Computed values

## aluminum
EAM (force field) results
isotropic shear modulus μ (Hill approximation): 32.23 GPa
polycrystalline Young's modulus (Hill): 85.38 GPa
C11: 116.6 GPa
C12: 63.19 GPa
C44: 36.56 GPa
lab value: shear modulus = 27 GPa (291 K), Young's modulus = 72 GPa (fcc, 293 K), C11 = 107 GPa (face-centred cubic, literature experiment), C12 = 61.9 GPa, C44 = 28.34 GPa (single crystal, 298 K)

## pyrite-type palladium diarsenide
SevenNet-0 (machine-learned potential) results
isotropic shear modulus μ (Hill approximation): 13.08 GPa
polycrystalline Young's modulus (Hill): 37.77 GPa
C11: 131.5 GPa
C12: 102.0 GPa
C44: 12.09 GPa
VRH Poisson's ratio: 0.444

## K3TiF7 (P4/mbm)
PBEsol results
isotropic shear modulus μ (Hill approximation): 11.68 GPa
polycrystalline Young's modulus (Hill): 31.40 GPa
C11: 37.68 GPa
C12: 34.83 GPa
C13: 23.74 GPa

## zirconium carbide (Fm-3m), on the lattice of TaC
PET-OMAD-S (machine-learned potential) results
isotropic shear modulus μ (Hill approximation): 209.9 GPa
polycrystalline Young's modulus (Hill): 539.1 GPa
C11: 898.8 GPa
C12: 175.2 GPa
C44: 143.4 GPa
VRH Poisson's ratio: 0.284
lab value: unstrained ZrC (cubic, Fm-3m): shear modulus = 170 GPa (polycrystal, 293 K), Young's modulus = 390 GPa (300 to 700 K), Poisson's ratio = 0.196 (polycrystal, 293 K)

## TaOSe (Cmmm)
SevenNet-0 (machine-learned potential) results
isotropic shear modulus μ (Hill approximation): 49.01 GPa
polycrystalline Young's modulus (Hill): 132.1 GPa

## Y3Si2F (P-4m2)
PET-MAD-S 1.6 (machine-learned potential) results
isotropic shear modulus μ (Hill approximation): 14.80 GPa
polycrystalline Young's modulus (Hill): 41.47 GPa
C11: 88.54 GPa
C12: 55.44 GPa
C13: 62.18 GPa
C33: 94.07 GPa

## CoPt (Imm2)
MACE-MPA-0 (machine-learned potential) results
isotropic shear modulus μ (Hill approximation): 105.5 GPa
polycrystalline Young's modulus (Hill): 276.0 GPa
lab value: CoPt (phase not stated): Young's modulus = 196.13 GPa (tempered after quenching, partly ordered)

## ordered Cd0.5Zn0.5S0.5Se0.5 (P3m1)
Stillinger-Weber (force field) results
isotropic shear modulus μ (Hill approximation): 37.61 GPa
polycrystalline Young's modulus (Hill): 95.20 GPa
C11: 118.8 GPa
C12: 41.91 GPa
C13: 39.78 GPa
C33: 128.6 GPa

## rock-salt lead telluride
r2SCAN+rVV10 results
isotropic shear modulus μ (Hill approximation): 27.48 GPa
polycrystalline Young's modulus (Hill): 68.44 GPa
VRH Poisson's ratio: 0.245
lab value: shear modulus = 21.1 GPa (rock salt, ultrasonic sound velocity), Young's modulus = 58 GPa, Poisson's ratio = 0.27 (cubic, polycrystal, 293 K)

## TiV2NbO8 (Pmmm)
SevenNet-l3i5 (machine-learned potential) results
isotropic shear modulus μ (Hill approximation): 50.82 GPa
polycrystalline Young's modulus (Hill): 141.8 GPa
VRH Poisson's ratio: 0.395
longitudinal sound speed in the polycrystalline material: 7.936 km s⁻¹
shear sound speed (polycrystalline): 3.310 km s⁻¹
θ_D from the mean sound velocity: 500.4 K

## SiGe7 (P3m1)
PBEsol results
isotropic shear modulus μ (Hill approximation): 49.65 GPa
polycrystalline Young's modulus (Hill): 120.8 GPa
C11: 142.9 GPa
C12: 40.25 GPa
C13: 28.47 GPa
C33: 158.0 GPa

## Cs2HfBr3I3 (R3m)
SevenNet-l3i5 (machine-learned potential) results
isotropic shear modulus μ (Hill approximation): 3.24 GPa
polycrystalline Young's modulus (Hill): 8.50 GPa
C11: 11.55 GPa
C12: 5.14 GPa
C13: 5.03 GPa
C33: 14.06 GPa

## Ir2NiCoAl8 (C222)
MACE-MPA-0 (machine-learned potential) results
isotropic shear modulus μ (Hill approximation): 52.70 GPa
polycrystalline Young's modulus (Hill): 128.4 GPa
VRH Poisson's ratio: 0.218
longitudinal sound speed in the polycrystalline material: 4.724 km s⁻¹
shear sound speed (polycrystalline): 2.837 km s⁻¹
θ_D from the mean sound velocity: 377.4 K

## CdHg2SeTe2 (P3m1)
Stillinger-Weber (force field) results
isotropic shear modulus μ (Hill approximation): 17.44 GPa
polycrystalline Young's modulus (Hill): 46.36 GPa
C11: 71.08 GPa
C12: 33.96 GPa
C13: 30.95 GPa
C33: 72.37 GPa

## Cs2PbO3 (Cmcm)
PBEsol results
isotropic shear modulus μ (Hill approximation): 10.12 GPa
polycrystalline Young's modulus (Hill): 28.08 GPa
VRH Poisson's ratio: 0.387
longitudinal sound speed in the polycrystalline material: 2.899 km s⁻¹
shear sound speed (polycrystalline): 1.245 km s⁻¹

## ordered CdSe0.5Te0.5 (R3m)
PET-MAD-S 1.6+D3(BJ) (machine-learned potential) results
isotropic shear modulus μ (Hill approximation): 13.96 GPa
polycrystalline Young's modulus (Hill): 37.84 GPa
C11: 65.75 GPa
C12: 33.25 GPa
C13: 31.30 GPa
C33: 70.85 GPa

## indium phosphide
PBE results
isotropic shear modulus μ (Hill approximation): 31.32 GPa
polycrystalline Young's modulus (Hill): 80.01 GPa
C11: 87.19 GPa
C12: 46.14 GPa
C44: 41.59 GPa
lab value: shear modulus = 33 GPa, Young's modulus = 86 GPa, C11 = 102.2 GPa (single crystal, 298 K), C12 = 56.1 GPa (298 K), C44 = 45.6 GPa (zincblende, 300 K)

## Ga5BAs6 (P3m1)
PET-OMat-S (machine-learned potential) results
isotropic shear modulus μ (Hill approximation): 40.73 GPa
polycrystalline Young's modulus (Hill): 101.2 GPa
C11: 121.4 GPa
C12: 39.92 GPa
C13: 30.64 GPa
C33: 145.4 GPa

## BaPbHf2O6 (Pmm2)
MACE-MPA-0 (machine-learned potential) results
isotropic shear modulus μ (Hill approximation): 79.05 GPa
polycrystalline Young's modulus (Hill): 202.3 GPa
VRH Poisson's ratio: 0.279
longitudinal sound speed in the polycrystalline material: 5.365 km s⁻¹
shear sound speed (polycrystalline): 2.968 km s⁻¹
θ_D from the mean sound velocity: 401.4 K

## B4 magnesium oxide
PBE results
isotropic shear modulus μ (Hill approximation): 47.94 GPa
polycrystalline Young's modulus (Hill): 126.2 GPa
C11: 191.9 GPa
C12: 94.84 GPa
C13: 88.15 GPa
lab value: MgO (cubic, Fm-3m): Young's modulus = 320 GPa; MgO (periclase, Fm-3m): shear modulus = 132 GPa (298 K, polycrystalline average)

## NbSiC2 (Ima2)
PET-OMat-S (machine-learned potential) results
isotropic shear modulus μ (Hill approximation): 59.04 GPa
polycrystalline Young's modulus (Hill): 159.9 GPa
highest Γ-point phonon frequency of the simulation cell: 726.8 cm-1
energy difference ΔE with respect to the R3m ordered configuration: 52.77 meV atom⁻¹

## CoNiAl2 (P3m1)
EAM (force field) results
remark: doubtful: it relaxed to a cell whose proportions differ from the given one's by over 8%
isotropic shear modulus μ (Hill approximation): 37.56 GPa
polycrystalline Young's modulus (Hill): 97.11 GPa
C11: 120.6 GPa
C12: 57.39 GPa
C13: 47.72 GPa
C33: 158.1 GPa

## MnFeCoNi (Pmm2)
MACE-MPA-0 (machine-learned potential) results
remark: not the ground state
isotropic shear modulus μ (Hill approximation): 72.19 GPa
polycrystalline Young's modulus (Hill): 182.5 GPa
VRH Poisson's ratio: 0.264
longitudinal sound speed in the polycrystalline material: 5.216 km s⁻¹
shear sound speed (polycrystalline): 2.955 km s⁻¹
θ_D from the mean sound velocity: 433.8 K
lab value: MnFeCoNi (Fm-3m): shear modulus = 77 GPa (polycrystal), Poisson's ratio = 0.22 (polycrystal)

## ordered CdS0.2Se0.8 (R3m)
PET-OMat-S (machine-learned potential) results
isotropic shear modulus μ (Hill approximation): 15.56 GPa
polycrystalline Young's modulus (Hill): 41.93 GPa
C11: 70.82 GPa
C12: 34.88 GPa
C13: 30.84 GPa
C33: 76.65 GPa

## InGa2AsBi2 (Cm)
PET-OMAD-S (machine-learned potential) results
isotropic shear modulus μ (Hill approximation): 18.79 GPa
polycrystalline Young's modulus (Hill): 49.22 GPa
VRH Poisson's ratio: 0.310
longitudinal sound speed in the polycrystalline material: 3.157 km s⁻¹
shear sound speed (polycrystalline): 1.658 km s⁻¹
θ_D from the mean sound velocity: 177.2 K

## beryllium carbide (Fm-3m)
r2SCAN results
isotropic shear modulus μ (Hill approximation): 238.7 GPa
polycrystalline Young's modulus (Hill): 515.0 GPa
C11: 597.6 GPa
C12: 6.98 GPa
C44: 206.9 GPa
lab value: Young's modulus = 350 GPa (cubic, 293 K)

## Al6PNAs4 (Pmm2)
PET-OMat-S (machine-learned potential) results
isotropic shear modulus μ (Hill approximation): 41.30 GPa
polycrystalline Young's modulus (Hill): 105.1 GPa
VRH Poisson's ratio: 0.272
longitudinal sound speed in the polycrystalline material: 6.194 km s⁻¹
shear sound speed (polycrystalline): 3.466 km s⁻¹
θ_D from the mean sound velocity: 420.4 K

## Cd3PSb (Pmm2)
PET-MAD-S 1.6 (machine-learned potential) results
isotropic shear modulus μ (Hill approximation): 16.44 GPa
polycrystalline Young's modulus (Hill): 44.04 GPa

## TiNb5C5 (Cm)
PET-OMat-S (machine-learned potential) results
isotropic shear modulus μ (Hill approximation): 143.4 GPa
polycrystalline Young's modulus (Hill): 355.5 GPa

## HfPbSi2O8 (I-4m2)
MACE-MPA-0 (machine-learned potential) results
isotropic shear modulus μ (Hill approximation): 76.85 GPa
polycrystalline Young's modulus (Hill): 202.2 GPa
C11: 310.2 GPa
C12: 57.23 GPa
C13: 133.6 GPa
C33: 425.5 GPa

## zirconium nitride (Fm-3m), on the lattice of NbN
PET-OMat-S (machine-learned potential) results
isotropic shear modulus μ (Hill approximation): 162.8 GPa
polycrystalline Young's modulus (Hill): 425.9 GPa
C11: 766.6 GPa
C12: 170.6 GPa
C44: 106.0 GPa
lab value: unstrained ZrN (Fm-3m): C12 = 88 GPa (295 K, neutron scattering); unstrained ZrN (fcc, Fm-3m): Young's modulus = 510 GPa; unstrained ZrN (rock salt, Fm-3m): shear modulus = 153 GPa (average shear modulus), C11 = 471 GPa, C44 = 138 GPa

## Sc3TaO7 (Cmmm)
MACE-MPA-0+D3(BJ) (machine-learned potential) results
isotropic shear modulus μ (Hill approximation): 92.07 GPa
polycrystalline Young's modulus (Hill): 235.8 GPa
VRH Poisson's ratio: 0.281
longitudinal sound speed in the polycrystalline material: 7.436 km s⁻¹
shear sound speed (polycrystalline): 4.107 km s⁻¹
θ_D from the mean sound velocity: 597.9 K